crystal, symmetry, theory, volume [Å³/atom], measured
LiMoF4, C2221, r2SCAN+U, 13.3, -
ErMg, Pm-3m, PBE, 26.7, volume 26.54 Å³/atom (diffraction)